Calculated properties

Measurements on Sn (I41/amd) find a volume of 27.06 Å³/atom (298 K, diffraction). hexagonal diamond Sn (space group P63/mmc) (started as P63/mmc) was studied in PBEsol, where its V/N equals 34.9 Å3/atom. Within r²SCAN, WNbCP (space group Pmma, No. 51) is found to have a V/N of 13.2 Å3/atom. Within MACE-MPA-0 (machine-learned potential), TiZr₂HfO₈ (space group I-4, No. 82) (-1% [110] uniaxial strain) is found to have a V/N of 11.4 Å3/atom. Within PBE, GeSi₃C₄ (space group Cm, No. 8) (biaxially strained by -1% in the (001) plane) is found to have a V/N of 11.2 Å3/atom.